DFT results

Li5HfP3 (C2/c), -1.6% biaxial strain in the (001) plane; DFT (PBE); volume per atom 17 Å^3/atom
monoclinic W$_4$SeTe$_7$ (Pm, No. 6), +4.5% biaxial strain in the (001) plane; r2SCAN+D3(BJ); lattice parameter a 6.485 angstrom; lattice constant b 3.629 angstrom; cell length c 13.40 angstrom; volumetric mass density 8.996 g/cm^3; mean nearest-neighbour distance 2.729 angstrom; shortest W nearest-neighbour distance 2.659 angstrom
chalcopyrite silver indium sulfide (I$\bar{4}$2d, No. 122); DFT (PBE); volume per atom 25 Å^3/atom; vs experimental value: volume 24.16 Å³/atom (diffraction)
LiNO3 (R3m); HSE06@PBE; computed lowest direct bandgap 4.608 eV
orthorhombic W$_2$MoO$_9$ (Cmmm, No. 65), +3% biaxial strain in the (001) plane; DFT (PBEsol); E(ε) − E(0) 34.82 meV atom⁻¹; average of the two in-plane principal stresses (tension taken as positive) 12.34 GPa
AgIn (P4/mmm), started as P4/mmm; DFT (r2SCAN); formation energy per atom 0.0 eV atom⁻¹
MnFe2Co4Ni5 (Pmmm), at 4 GPa; r2SCAN+rVV10; net spin moment 1.6 μB per atom
orthorhombic HfNb$_2$O$_6$ (C222, No. 21); MACE-MPA-0 (machine-learned potential) (remark: without LO-TO splitting); highest optical phonon frequency at Γ 659 1/cm
trigonal MgZnO$_2$ (P3m1, No. 156), +1% biaxial strain in the (0001) plane, other dimensions held; GW (G0W0@PBE); computed lowest direct bandgap 3.017 eV; vs experimental value: MgZnO2 (alloy, P63mc): band gap 4.5 eV (film)
Bh CoPt (P$\bar{6}$m2, No. 187); SevenNet-l3i5 (machine-learned potential); shear modulus (VRH average) 66.45 GPa; aggregate Young's modulus Y (VRH) 181.8 GPa; stiffness matrix element C11 339.2 GPa; stiffness matrix element C12 225.3 GPa; stiffness matrix element C13 149.3 GPa; stiffness matrix element C33 349.6 GPa; vs experimental value: CoPt (phase not stated): Young's modulus 196.13 GPa (tempered after quenching, partly ordered)
RuRh (C2); revTPSS; DOS within ~0.2 eV of E$_F$ 0.956 states/eV per atom
CoZnO2 (P3m1), -3% biaxial strain in the (0001) plane, other dimensions held; DFT (LDA) (remark: not the ground state); mean nearest-neighbour distance 1.870 angstrom; shortest Co nearest-neighbour distance 1.849 angstrom; longest Co bond length in the first coordination shell 1.926 angstrom
monoclinic In$_2$AlN$_3$ (C2/m, No. 12), on the lattice of Y2AlN3; r2SCAN+SOC; computed bandgap energy 0.2 eV
monoclinic KBeMnF$_6$ (P2$_1$/m, No. 11); DFT (r2SCAN); maximum local spin moment 3.760 Bohr magnetons
orthorhombic InAlAsP (Pmn2$_1$, No. 31), on the lattice of InGaAsP; HSE06@PBE; computed lowest direct bandgap 2.035 eV
monoclinic Be$_5$ZnO$_6$ (Cm, No. 8); DFT (PBE) (remark: doubtful); hole effective mass m$_h$* harmonically averaged over directions 1.681 mₑ
monoclinic PtPd$_2$NiSi$_4$ (Pm, No. 6); DFT (PBEsol) (remark: doubtful: it includes the strain energy of another functional's geometry); formation energy per atom -0.6 eV atom⁻¹
monoclinic Hf$_3$TiN$_4$ (P2$_1$/m, No. 11), +2.4% biaxial strain in the (100) plane, other dimensions held; DFT (PBEsol); DOS within ~0.4 eV of E$_F$ 0.342 states/eV per atom; E(ε) − E(0) 24.51 meV atom⁻¹; average of the two in-plane principal stresses (tension taken as positive) 14.41 GPa
Au4GaPb (R3), at 3 GPa; DFT (PBEsol); computed bandgap energy 0.0 eV
15R-silicon carbide (R3m, No. 160), +1% biaxial strain in the (0001) plane; DFT (PBEsol); volume per atom 11 Å^3/atom; vs experimental value: unstrained SiC (P3m1): volume 10.34 Å³/atom (diffraction)
PbSi7C8 (P3m1); DFT (PBEsol) (remark: doubtful: the gap is so narrow that the bands may be crossed or inverted); computed bandgap energy 0.1 eV
trigonal InGaAlP$_3$ (P3m1, No. 156), +2.25% biaxial strain in the (11-20) plane; DFT (PBEsol); ε$_{zz}$ (z normal to the (11$\bar{2}$0) plane) -1.315 %
rhombohedral RuAl$_3$ (R$\bar{3}$m, No. 166); PET-OMat-S (machine-learned potential); volume per atom 15 Å^3/atom
L12 Fe$_3$Pd (Pm$\bar{3}$m, No. 221); DFT (PBEsol); DOS within ~0.2 eV of E$_F$ 1.073 states/eV per atom; average Fermi velocity 3.234 10⁵ m/s; spin polarization near the Fermi level -69.70 %; maximum local spin moment 2.732 Bohr magnetons